Computed values

Within PBEsol, orthorhombic lanthanum vanadite (space group Pnma, No. 62) (remark: not the ground state) is found to have an electronic DOS in a window of about ±0.4 eV centered on the Fermi energy of 0.497 states/eV per atom, a spin polarization near EF of 83.76 % and a maximum local spin moment of 1.384 μ_B. In the lab, LaVO3 (Pnma) shows an ordered moment of 1.3 μB (distorted perovskite, for V, neutron scattering).
A neutral H vacancy in monoclinic sodium hydroxide (24-atom supercell) was studied in r2SCAN, where its total magnetization of the cell equals 1 μ_B.
The (110) surface plane of cubic tantalum osmium antimonide (TaOsSb) (space group F-43m, No. 216) (10.9 Å thick) was studied in PBEsol, where its specific surface energy equals 2.19 J/m2.
Within PBEsol, CaPd2Zn2 (space group I4/mmm) is found to have a ΔEf of -0.55 eV atom⁻¹.
The (010) surface of La5YIn6 (space group Immm) (7.7 Å film) was studied in HSE06, where its work function Φ equals 3.61 eV.
A neutral As interstitial in AgAsO3 (space group R-3) (30-atom cell, from the pure elements) was studied in PBEsol, where its defect formation energy equals 2.46 eV.
Within PET-OMat-S (machine-learned potential), Mn replacing Co (site 2 of 3) in trigonal intermetallic Ti3IrCo2 (space group P-3m1, No. 164) (on 1 of 12 sublattice sites) is found to have a substitution energy E_sub of -0.21 eV.
Within r2SCAN+SOC, the neutral H interstitial in tetragonal titanium telluride (Ti2Te) (space group I4/mmm, No. 139) (27-atom supercell) is found to have an electronic DOS in a window of about ±0.4 eV centered on the Fermi energy of 0.788 states/eV per atom.
Within HISS, the (11-20) surface plane of rhombohedral potassium magnesium cadmium arsenide (KMg2Cd2As3) (space group R-3m, No. 166) (11.0 Å thick) is found to have a theoretical direct band gap of 1.502 eV.
Within LDA, an ultrathin sheet of orthorhombic BiSbSe3 (space group Pmn21, No. 31) (3L) (remark: doubtful) is found to have an average electron effective mass of 0.25 m₀.
Within r2SCAN, a neutral Al-on-Sb antisite defect in trigonal InAlPSb (space group P3m1, No. 156) (36-atom supercell) is found to have an electronic DOS in a window of about ±0.4 eV centered on the Fermi energy of 0.118 states/eV per atom.
the trigonal intermetallic Sr2PtSn6 (10-10) surface (space group P-3m1, No. 164) (11.6 Å thick) was studied in HSE06, where its theoretical electronic band gap equals 0.00 eV.
A neutral Ti vacancy (site 2 of 3) in Ti5Ga2N3 (space group R-3m) (40-atom cell) was studied in r2SCAN, where its electronic DOS in a window of about ±0.4 eV centered on the Fermi energy equals 0.430 states/eV per atom.
hexagonal intermetallic Nb2PdAl3 (space group P63/mmc, No. 194) was studied in MACE-MPA-0 (machine-learned potential), where its Voigt–Reuss–Hill shear modulus equals 82.75 GPa, its E_Hill equals 211.8 GPa, its elastic stiffness coefficient c11 equals 281.0 GPa, its elastic stiffness coefficient c12 equals 93.40 GPa, its elastic stiffness coefficient c13 equals 105.3 GPa and its elastic stiffness coefficient c33 equals 273.6 GPa.
monoclinic intermetallic AuAg6In2 (space group C2/m, No. 12) was studied in GAM, where its electronic DOS in a window of about ±0.4 eV centered on the Fermi energy equals 0.294 states/eV per atom.
Ru replacing Co (site 1 of 4) in trigonal intermetallic Sc3Co8Sn (space group P3m1, No. 156) (on 1 of 24 sublattice sites) was studied in N12 (remark: doubtful: it includes the strain energy of another functional's geometry), where its substitution energy E_sub equals -0.04 eV.
Al replacing W (site 1 of 2) in trigonal niobium tungsten molybdenum telluride (NbW2MoTe8) (space group P3m1, No. 156) (on 1 of 6 sublattice sites) was studied in r2SCAN+rVV10, where its lattice parameter along the a axis equals 3.604 Å, its cell length c equals 28.17 Å, its average distance from the impurity site to the 6 nearest atoms equals 2.804 Å and its lattice volume change on a per-atom basis equals 1.208 %.
Heusler MnPd2In was studied in r2SCAN, where its mean atomic volume equals 16.2 Å^3/atom.
Within r2SCAN, the tetragonal intermetallic ZrCoCu2 (100) surface (space group I4/mmm, No. 139) (5.4 Å thick) (remark: doubtful: the cells may be in different spin or electronic states, so their differences needn't come from the stated change) is found to have a specific surface energy of 1.92 J/m2.
Within PET-OMat-S (machine-learned potential), monoclinic gallium aluminum phosphide (Ga3Al2P5) (space group C2, No. 5) is found to have a ΔEf of -0.50 eV atom⁻¹.
Within PBEsol, tetragonal barium strontium tin oxide (Ba2SrSnO) (space group P4/mmm, No. 123) is found to have a θD from elastic constants of 247.1 K.
Within r2SCAN, CaMgTi2O6 (space group R3) is found to have a lattice parameter along the a axis of 5.182 Å and a cell length c of 14.28 Å.
Within PBEsol, a neutral H interstitial in MgZn2WO6 (space group R3) (40-atom cell) (remark: doubtful: the moment doesn't fit the electron count, so bands are partly filled on this k-mesh) is found to have a total magnetization of the cell of 0.852 μ_B and a maximum local spin moment of 0.172 μ_B.
Within GW (G0W0@r2SCAN), Ge5Si3 (space group Amm2) is found to have a theoretical widest band gap in the vicinity of the Fermi level of 0.803 eV and a theoretical electronic gap between occupied and empty levels of 0.803 eV.